Simulation summary

- hexagonal Ca2NI [P63/mmc, No. 194], +3% biaxial strain in (10-10), no Poisson relaxation: PBEsol lowest zone-center optical phonon frequency (negative if imaginary) 44.28 cm^-1, average ε∞ 5.714, zero-frequency electronic refractive index (directional average) 2.390
- rhombohedral CGe2Si2 [R3m, No. 160]: HSE06 (remark: doubtful: it includes the strain energy of another functional's geometry) enthalpy of formation 0.44 eV/atom
- LaScS2 [R3m]: AM05 V/N 20.8 Å^3/atom
- SnGe3Si [Imm2]: PET-OMAD-S (machine-learned potential) (remark: without LO-TO splitting) ω_max(Γ) 441 cm^-1
- FeB-type titanium monosilicide: vdW-DF2 (remark: without LO-TO splitting) ω_max(Γ) 416 cm^-1
- rhombohedral CdTlAsSe [R3m, No. 160], at the lattice parameters of CdInAsSe: r2SCAN average nearest-neighbor distance ⟨dNN⟩ 2.631 Å, average distance from the Tl site to its 4 nearest neighbors 2.659 Å
- hexagonal AuZn2Al6 [P-62m, No. 189]: HISS calculated E_gap 0.00 eV
- hexagonal cadmium selenide, ε_biax = +1% in the (10-10) plane: PBEsol on HSE06 bands + spin-orbit coupling isotropic average of the electron mobility at T = 300 K 719.5 cm²/Vs, mean mobility of electrons parallel to the strained plane at T = 300 K 721.3 cm²/Vs, μe at 300 K (⊥ strained plane) 716.0 cm²/Vs, μp at 300 K (isotropic average) 44.30 cm²/Vs, ⟨μh⟩ in the strained plane (300 K) 32.75 cm²/Vs, hole mobility μh normal to the plane of strain at 300 K 67.38 cm²/Vs; vs measured: unstrained CdSe (P63mc): electron mobility 650 cm²/(V s) (295 K), hole mobility 40 cm²/(V s) (300 K, Hall mobility, Hall effect)